Simulation summary

Compound; Symmetry; Case; Theory; Calculated band gap [eV]; measured
CsAlS2; C2/c; -; PBEsol; 3.5; -
BaSr2Cu3O6; C2/m; -; LDA; 0.0; -
indium gallium zinc oxide; R3m; at 8 GPa; HSE06; 3.2; InGaZnO4 (R-3m) at ambient pressure: band gap 3.5 eV (single crystal)
Sc3SnC; Pm-3m; -; HSE06; 0.0; -
Ca3PCl3; Cmmm; -; HSE06; 2.8; -
SnPbGe2Si8; P1; +2.4% biaxial strain in the (010) plane, other dimensions held; HSE06; 0.7; -
PtNiAl2; Cm; -; optB88-vdW; 0.0; -
magnesium germanium diarsenide; I-42d; at 1.5 GPa; HSE06; 1.7; -
Li3PO4; I-42m; -; M08-SO; 10.7; Li3PO4 (Pnma): optical gap 8.16 eV (single crystal, 293 K, optical absorption edge at K = 100 cm-1)
InGa4Al3As8; R3m; -; r2SCAN+rVV10; 0.8; -
Mg2C3; C2/m; +1.5% biaxial strain in the (100) plane; HISS; 2.3; -
SrAu2Si2; I4/mmm; on the lattice of LaAu2Si2; HSE06; 0.0; -
TaPt2Se5Te; Cm; -; HISS; 0.0; -
Au3Cu2Sn; R32; -; HSE06; 0.0; -
Al2PNbO8; Cmmm; -; r2SCAN+D3(BJ); 1.4; -
Sr2ZnSe2F2; P-4m2; on the lattice of Sr2ZnTe2F2; GW (G0W0 from r2SCAN); 3.0; -